compound, symmetry, experiment, theory, remark, result
HoLaTl₂S₄, "P2/m, No. 10", -, HSE06, 4f levels left out, theoretical minimum direct band gap 2.46 eV; theoretical electronic band gap Eg with SOC included 2.05 eV; theoretical lowest direct bandgap including spin-orbit interaction 2.46 eV
FeLi₄H₆, "Im-3m, No. 229", -, HSE06, -, theoretical minimum direct band gap 4.06 eV; theoretical electronic band gap Eg with SOC included 3.85 eV
BaV₂O₈Se, "Pnma, No. 62", "band gap 2.13 eV (powder, UV-vis diffuse reflectance)", r²SCAN, -, theoretical minimum direct band gap 2.20 eV
K₄O₆, "Cc, No. 9", -, HSE06, -, theoretical minimum direct band gap 0.29 eV
HfU₂K₂Te₆, "C2/m, No. 12", -, HSE06, -, theoretical minimum direct band gap 0.79 eV
Rb2TlMgF5, Immm, -, HSE06, -, theoretical minimum direct band gap 6.12 eV; theoretical electronic band gap Eg with SOC included 5.47 eV; theoretical lowest direct bandgap including spin-orbit interaction 5.87 eV
TaLa₂KO₆, "C2/m, No. 12", -, HSE06, -, theoretical minimum direct band gap 5.33 eV; theoretical electronic band gap Eg with SOC included 5.33 eV; theoretical lowest direct bandgap including spin-orbit interaction 5.33 eV
C₉H₁₂O₃S, "P2₁, No. 4", -, HSE06, -, theoretical minimum direct band gap 4.77 eV; theoretical electronic band gap Eg with SOC included 4.68 eV
PdCuP₂O₇, "C2/c, No. 15", -, HSE06, -, theoretical minimum direct band gap 3.29 eV
Ru₂SrO₆, "P6₃/mcm, No. 193", "Ru2SrO6 (P-31m): band gap 0.4 eV (single crystal, 10 K, Ru L3 RIXS)", HSE06, -, theoretical minimum direct band gap 2.43 eV
Mg₂Te₃O₈, "C2/c, No. 15", -, HSE06, -, theoretical minimum direct band gap 4.86 eV; theoretical electronic band gap Eg with SOC included 4.76 eV; theoretical lowest direct bandgap including spin-orbit interaction 4.83 eV
Ag2GaSbTe4, Fmm2, -, HSE06, -, theoretical minimum direct band gap 0.36 eV; theoretical electronic band gap Eg with SOC included 0.00 eV
C4H5O3F3, C2, -, r²SCAN+rVV10, -, theoretical minimum direct band gap 5.66 eV
rock-salt MgSe, -, "MgSe (zinc blende, F-43m): band gap 4.05 eV (300 K)", HSE06, -, theoretical minimum direct band gap 3.52 eV; theoretical electronic band gap Eg with SOC included 2.51 eV; theoretical lowest direct bandgap including spin-orbit interaction 3.37 eV
Cs₂HgN₂O₆, "C2/m, No. 12", -, HSE06, -, theoretical minimum direct band gap 4.48 eV; theoretical electronic band gap Eg with SOC included 4.19 eV; theoretical lowest direct bandgap including spin-orbit interaction 4.46 eV
Ag(BF4)F, C2/c, -, HSE06, -, theoretical minimum direct band gap 2.99 eV